Calculated properties

| Compound | Space group | Case | Functional | Remark | Result | experiment |
|---|---|---|---|---|---|---|
| InPbO2 | R-3m, rhombohedral | - | r2SCAN meta-GGA | - | net magnetic moment 0.00 μB per atom | - |
| CdC4N2H14Cl4(001) surface | P21/c, monoclinic | - | band alignment in G0W0 (on r2SCAN's bands) | about 0.3 eV less on a face of like energy | ionisation energy by G0W0 8.95 eV; electron affinity by G0W0 at the most stable face 2.84 eV | - |
| CaGeN2 | Pbca, orthorhombic | - | HSE06 hybrid DFT | - | net magnetic moment 0.00 μB per atom | - |
| InTe3 | Cmcm, orthorhombic | - | r2SCAN+rVV10 | - | density 6.73 g/cm³; energy above competing phases 79 meV/atom; cohesive energy 2.73 eV/atom; states at Fermi level 0.35 per eV per atom | - |
| Ca2PtN2 | Immm | neutral N vacancy | r2SCAN+rVV10 | - | change of the net moment by a vacancy 0.72 μB | - |
| La16NiSi11 | P-4 | (100) surface, no spin | r2SCAN meta-GGA | - | surface energy 0.88 J/m² | - |
| ytterbium dodecaboride(311) surface | Fm-3m, cubic | - | r2SCAN+rVV10 | - | surface energy 3.09 J/m² | - |
| AlPtDy | Pnma, orthorhombic | - | r2SCAN meta-GGA | - | formation energy -1.26 eV per atom | - |
| CdInPS | R3m | Ni on In's site | r2SCAN+rVV10, against HSE06's band edges | - | defect's acceptor level, above the valence-band top 0.82 eV; defect's deepest level, from the nearer band edge 0.76 eV; peak of the defect's emission 0.61 eV; defect's classical barrier to capture 0.43 eV | - |
| MoTa5(001) surface | P4/mmm, tetragonal | - | r2SCAN+rVV10 | - | surface energy 3.07 J/m² | - |
| In2GeSe | I-42d, tetragonal | - | HSE06 hybrid DFT | - | calculated least direct gap 0.42 eV | - |
| Zr9C4O2(20-3) surface | C2/m, monoclinic | - | r2SCAN meta-GGA | - | work function 3.63 eV | - |
| In2TeSe4 | I4/m, tetragonal | - | r2SCAN meta-GGA | - | density 5.35 g/cm³; energy above competing phases 0 meV/atom; cohesive energy 2.95 eV/atom | - |
| AuCsGeSe3 | C2/m, monoclinic | - | r2SCAN+rVV10 | - | net magnetic moment 0.00 μB per atom | - |
| gahnite (zinc aluminate) | - | - | r2SCAN meta-GGA | - | formation energy -2.90 eV per atom | formation enthalpy -493.6 kcal/mol, or -3.058 eV/atom (gahnite, 298 K) |
| CdAg2SiSe3S(111) surface | Cm, monoclinic | - | r2SCAN+rVV10 | - | surface energy 0.50 J/m² | - |
| Nb2Se9(10-1) surface | P-1, triclinic | - | the study of adsorption in HSE06+D4 (starting from r2SCAN+rVV10's structures) | - | adsorption energy of CO by HSE06+D4 -0.30 eV | - |
| 2H β-gallium(II) selenide | - | - | HSE06+D3 | - | calculated band gap 1.76 eV | band gap 2.0 eV |
| GaMg6Ge2(001) surface | Immm, orthorhombic | - | r2SCAN meta-GGA | - | work function 4.08 eV | - |
| CuRh2Ti | P4/mmm, tetragonal | - | r2SCAN meta-GGA | - | mean energy of a set of vacancies 2.04 eV | - |
| defect chalcopyrite zinc gallium telluride | I-4, tetragonal | - | r2SCAN meta-GGA | - | net magnetic moment 0.00 μB per atom | - |
| Au2Ga | Cmc21 | (131) surface | r2SCAN meta-GGA | - | surface energy 0.66 J/m² | - |
| Ag3Au3In | P63/m | - | r2SCAN meta-GGA | - | net magnetic moment 0.00 μB per atom | - |
| scandium zirconate | R-3, rhombohedral | - | r2SCAN meta-GGA | - | density 4.68 g/cm³; energy above competing phases 89 meV/atom; cohesive energy 7.25 eV/atom | - |